Calculated properties

Crystal  Symmetry  expt.  Theory  Bulk modulus [GPa]
Cs$_{23}$Ti$_{12}$O$_{35}$  No. 1  -  r2SCAN+U  28
ZrNbN$_{2}$  No. 166  -  r2SCAN  291
KTeF$_{5}$  No. 57  -  r2SCAN+rVV10  18
NaCuMn$_{3}$Se$_{4}$  No. 215  -  r2SCAN  42
Cu$_{9}$Ta$_{16}$O$_{48}$  No. 69  -  r2SCAN  202
Fe3Pt4Cu  P4/mmm  -  r2SCAN  218
Cs5AgS2  P21/c  -  r2SCAN  9
Mn$_{3}$IrB  No. 221  -  r2SCAN  129
Mo3O4  I41/amd  -  r2SCAN+U  144
IrGe  No. 62  -  r2SCAN  185
Ti$_{15}$CrC$_{8}$  No. 160  -  PBEsol  146
CdTi$_{2}$Te$_{4}$  No. 227  -  r2SCAN  52
Cr3O8  C2/m  -  r2SCAN+U+rVV10  37
CdCoMn$_{2}$Ti$_{2}$O$_{8}$  No. 44  -  r2SCAN+U  153
anatase TiO$_{2}$  -  bulk modulus 190 GPa (anatase, 298 K, isothermal)  r2SCAN  199
BAsO$_{4}$  No. 9  BAsO4 (I-4): bulk modulus 49 GPa (powder, high-pressure X-ray diffraction)  r2SCAN+rVV10  66